Simulation summary

crystal & space group & method & remark & result & observed \\
\hline
MnKO₂ & Cmc2₁, No. 36 & r2SCAN+U+rVV10 & - & maximum magnetic moment on an individual atom 3.33 μ_B; saturation magnetization 0.00 T; energy gain of the FM state over the most stable alternative spin configuration -42.4 meV per magnetic atom & - \\
PdReCl6 & R-3 & r2SCAN+rVV10 & - & maximum magnetic moment on an individual atom 1.40 μ_B; saturation magnetization 0.00 T & - \\
Pd₃CuK₂O₆ & R3̄m, No. 166 & DFT (r2SCAN) & the magnetic order is undecided & maximum magnetic moment on an individual atom 0.99 μ_B; saturation magnetization 0.18 T; abs(P(EF)) 100 %; energy gain of the FM state over the most stable alternative spin configuration 0.0 meV per magnetic atom & - \\
MgVO₄H₂ & Cc, No. 9 & r2SCAN+D3 & - & maximum magnetic moment on an individual atom 0.77 μ_B; saturation magnetization 0.18 T & - \\
Co₁₀YLu & P6/mmm, No. 191 & DFT (PBE) & - & maximum magnetic moment on an individual atom 1.59 μ_B; saturation magnetization 1.02 T; abs(P(EF)) 81 %; energy gain of the FM state over the most stable alternative spin configuration 58 meV per magnetic atom & - \\
Tc₂UPa & Fm3̄m, No. 225 & DFT (PBE) & - & maximum magnetic moment on an individual atom 1.35 μ_B; saturation magnetization 0.24 T; abs(P(EF)) 45 %; energy gain of the FM state over the most stable alternative spin configuration 32 meV per magnetic atom & - \\
U₂O₂Te & I4/mmm, No. 139 & r2SCAN+rVV10 & - & maximum magnetic moment on an individual atom 2.19 μ_B; saturation magnetization 0.00 T; energy gain of the FM state over the most stable alternative spin configuration -44 meV per magnetic atom & - \\
MnRbCl₃ & Pm3̄m, No. 221 & r2SCAN+U & - & maximum magnetic moment on an individual atom 4.47 μ_B; saturation magnetization 0.00 T; energy gain of the FM state over the most stable alternative spin configuration -39 meV per magnetic atom & MnRbCl3 (phase not stated): ordered moment 4.2 μB (for Mn, 4.2 K, from (102) magnetic line, neutron diffraction) \\
OsMnSc₂ & Fm3̄m, No. 225 & DFT (r2SCAN) & - & maximum magnetic moment on an individual atom 3.92 μ_B; saturation magnetization 0.00 T; abs(P(EF)) 0.0 %; energy gain of the FM state over the most stable alternative spin configuration -27.3 meV per magnetic atom & - \\
BiMnTeO6 & C2 & r2SCAN+U & - & maximum magnetic moment on an individual atom 3.35 μ_B; saturation magnetization 0.39 T; energy gain of the FM state over the most stable alternative spin configuration 1 meV per magnetic atom & - \\
ZnMn₂ & P6/mmm, No. 191 & DFT (PBE) & - & maximum magnetic moment on an individual atom 2.52 μ_B; saturation magnetization 0.00 T; abs(P(EF)) 0.0 %; energy gain of the FM state over the most stable alternative spin configuration -197 meV per magnetic atom & - \\
InHfRh₂ & Fm3̄m, No. 225 & DFT (r2SCAN) & - & maximum magnetic moment on an individual atom 0.22 μ_B; saturation magnetization 0.08 T; abs(P(EF)) 5 %; energy gain of the FM state over the most stable alternative spin configuration 2.9 meV per magnetic atom & - \\
Fe₂Mn₃Se₆ & P3̄m1, No. 164 & DFT (r2SCAN) & - & maximum magnetic moment on an individual atom 4.37 μ_B; saturation magnetization 0.00 T; energy gain of the FM state over the most stable alternative spin configuration -192 meV per magnetic atom & - \\
Os₄CrWTi₂ & I4/mmm, No. 139 & DFT (r2SCAN) & - & maximum magnetic moment on an individual atom 2.91 μ_B; saturation magnetization 0.33 T; abs(P(EF)) 43 %; energy gain of the FM state over the most stable alternative spin configuration 152 meV per magnetic atom & - \\
Mn₂KP₂ & I4/mmm, No. 139 & r2SCAN+rVV10 & - & maximum magnetic moment on an individual atom 3.43 μ_B; saturation magnetization 0.00 T; abs(P(EF)) 0.0 %; energy gain of the FM state over the most stable alternative spin configuration -312 meV per magnetic atom & - \\
ReHgCl₆ & R3, No. 146 & r2SCAN+rVV10 & - & maximum magnetic moment on an individual atom 1.74 μ_B; saturation magnetization 0.00 T; energy gain of the FM state over the most stable alternative spin configuration -41 meV per magnetic atom & - \\
Mn3Rh4Bi & Im-3m & r2SCAN+rVV10 & - & maximum magnetic moment on an individual atom 4.04 μ_B; saturation magnetization 1.37 T; abs(P(EF)) 17 %; energy gain of the FM state over the most stable alternative spin configuration 20 meV per magnetic atom & - \\
Fe₂LaP₂ & I4/mmm, No. 139 & r2SCAN+rVV10 & - & maximum magnetic moment on an individual atom 2.30 μ_B; saturation magnetization 0.00 T; abs(P(EF)) 0.0 %; energy gain of the FM state over the most stable alternative spin configuration -89 meV per magnetic atom & - \\
ZrNi5 & P6/mmm & DFT (PBE) & - & maximum magnetic moment on an individual atom 0.29 μ_B; saturation magnetization 0.17 T; abs(P(EF)) 33 %; energy gain of the FM state over the most stable alternative spin configuration 4 meV per magnetic atom & - \\
ThCoN & Cmcm, No. 63 & DFT (r2SCAN) & the magnetic order is undecided & maximum magnetic moment on an individual atom 1.76 μ_B; saturation magnetization 0.35 T; abs(P(EF)) 18 %; energy gain of the FM state over the most stable alternative spin configuration 0.8 meV per magnetic atom & - \\
Mn₂Ba₇O₉ & P1̄, No. 2 & r2SCAN+U & - & maximum magnetic moment on an individual atom 4.16 μ_B; saturation magnetization 0.00 T; energy gain of the FM state over the most stable alternative spin configuration -10.8 meV per magnetic atom & - \\
TiNiN₂ & I4₁/amd, No. 141 & DFT (r2SCAN) & - & maximum magnetic moment on an individual atom 1.34 μ_B; saturation magnetization 0.00 T; energy gain of the FM state over the most stable alternative spin configuration -249 meV per magnetic atom & - \\
NiMn₄W & P4/mmm, No. 123 & DFT (r2SCAN) & - & maximum magnetic moment on an individual atom 3.63 μ_B; saturation magnetization 0.38 T; abs(P(EF)) 44 %; energy gain of the FM state over the most stable alternative spin configuration -96 meV per magnetic atom & - \\
KNiPO₄·3H₂O & P3, No. 143 & r2SCAN+U+rVV10 & - & maximum magnetic moment on an individual atom 1.74 μ_B; saturation magnetization 0.00 T; energy gain of the FM state over the most stable alternative spin configuration -1 meV per magnetic atom & - \\
TiGaF₆ & R3̄, No. 148 & DFT (r2SCAN) & the magnetic order is undecided & maximum magnetic moment on an individual atom 0.72 μ_B; saturation magnetization 0.12 T; energy gain of the FM state over the most stable alternative spin configuration 0.0 meV per magnetic atom & - \\
GaFeMgTe₄ & Pm, No. 6 & DFT (r2SCAN) & - & maximum magnetic moment on an individual atom 3.48 μ_B; saturation magnetization 0.00 T; energy gain of the FM state over the most stable alternative spin configuration -210 meV per magnetic atom & - \\
PdF₃ & R3̄, No. 148 & DFT (PBE) & - & maximum magnetic moment on an individual atom 0.89 μ_B; saturation magnetization 0.00 T; energy gain of the FM state over the most stable alternative spin configuration -12 meV per magnetic atom & ordered moment 1.75 μB (powder, for Pd, neutron diffraction), saturation moment per atom 0.225 μB (LiSbF6 type, 4.2 K, magnetization vs 1/H) \\
AuGd₂Ge & Amm2, No. 38 & DFT (r2SCAN) & - & maximum magnetic moment on an individual atom 7.14 μ_B; saturation magnetization 1.76 T; abs(P(EF)) 59 %; energy gain of the FM state over the most stable alternative spin configuration 7 meV per magnetic atom & - \\
RuMn₂Ge & F4̄3m, No. 216 & DFT (r2SCAN) & - & maximum magnetic moment on an individual atom 3.52 μ_B; saturation magnetization 0.00 T; abs(P(EF)) 0.0 %; energy gain of the FM state over the most stable alternative spin configuration -113 meV per magnetic atom & - \\
Ca5Mn4O10 & C2 & r2SCAN+U & the magnetic order is undecided & maximum magnetic moment on an individual atom 4.14 μ_B; saturation magnetization 0.87 T; energy gain of the FM state over the most stable alternative spin configuration 0.6 meV per magnetic atom & - \\
FeCuRbF₇ & P2₁/c, No. 14 & r2SCAN+U & - & maximum magnetic moment on an individual atom 3.96 μ_B; saturation magnetization 0.00 T; energy gain of the FM state over the most stable alternative spin configuration -1 meV per magnetic atom & - \\
TcWNa₂O₆ & P1̄, No. 2 & r2SCAN+U & - & maximum magnetic moment on an individual atom 1.49 μ_B; saturation magnetization 0.00 T; energy gain of the FM state over the most stable alternative spin configuration -156.7 meV per magnetic atom & - \\